{"formula": "TiO2", "sg": "Fd-3m", "case": "-2.25% biaxial strain in the (110) plane, other dimensions held", "xc": "PBE0", "calculated lowest direct band-gap energy E_dir [eV]": 5.894, "expt.": "unstrained TiO2 (anatase, I41/amd): smallest direct gap = 3.98 eV (experiment quoted from earlier work)"}
{"formula": "wurtzite InP", "sg": "P63mc", "case": "+2.25% shear strain between [11-20] and [1-100]", "xc": "GW (G0W0 from LDA)", "calculated lowest direct band-gap energy E_dir [eV]": 0.960, "expt.": "InP (P63mc): band gap = 1.42 eV (nanostructure, 300 K, photoluminescence)"}